First-principles data

DFT-r2SCAN run on Ba2SrGe6 in Immm finished: length of lattice vector a = 4.764 Å, b = 7.066 Å, unit-cell edge length c = 16.36 Å
DFT-r2SCAN run on orthorhombic CdP₂ finished: length of lattice vector a = 9.936 Å, b = 5.432 Å, unit-cell edge length c = 5.200 Å [experiment: a = 9.9, b = 5.408, c = 5.171 Å (diffraction, on the paper's own axes)]
DFT-r2SCAN run on Ag7Cu2 in R-3 finished: length of lattice vector a = 4.939 Å, unit-cell edge length c = 20.57 Å
DFT-r2SCAN run on tetragonal ordered Ga₀.₅Al₀.₅Sb in No. 122, B dopant on an Al site, 1-in-10 replacement finished: length of lattice vector a = 6.106 Å, unit-cell edge length c = 12.23 Å, average nearest-neighbor distance at the 4-coordinate dopant site = 2.359 Å, volumetric strain based on volume per atom = -2.277 %
DFT-r2SCAN run on cubic Cu₃Y₃Sb₄ in No. 220 finished: length of lattice vector a = 9.568 Å
DFT-HSE06 run on tetragonal BaHAt in No. 129 finished: length of lattice vector a = 4.767 Å, unit-cell edge length c = 8.166 Å, mass per unit volume = 6.233 g/cm^3, mean nearest-neighbour distance = 3.027 Å, minimum interatomic distance = 2.720 Å
DFT-r2SCAN run on A15 PtNb₃ in No. 223, Al dopant on a Pt site, 1-in-8 replacement finished: length of lattice vector a = 5.172 Å, average nearest-neighbor distance at the 12-coordinate dopant site = 2.856 Å, volumetric strain based on volume per atom = 0.024 %
DFT-r2SCAN run on PdHgRh2O6 in Cmmm, F substituting for O (2-fold site), 1 in 18 finished: length of lattice vector a = 7.213 Å, b = 10.52 Å, unit-cell edge length c = 3.059 Å, average nearest-neighbor distance at the 2-coordinate dopant site = 2.030 Å, volumetric strain based on volume per atom = 0.647 %